Calculated properties

## W3MoO12 (I4mm), +2% biaxial strain in the (110) plane
r²SCAN results
calculated lowest direct band-gap energy E_dir: 0.649 eV

## CuCo3Ni2 (Amm2, #38)
PET-OMat-S (machine-learned potential) results
V/N: 11.0 Å3/atom

## Ti3Pt (Pm-3m, #221)
r²SCAN results
V/N: 16.2 Å3/atom
measured: Ti3Pt (Pm-3n): volume 15.91 Å³/atom (diffraction)

## Hf2FeCd (P4/mmm, #123), constrained to the Hf2FeIn lattice
GGA-PBEsol results
average DOS within approximately ±0.2 eV of the Fermi level: 1.012 states/eV per atom
average v_F: 2.915 10⁵ m/s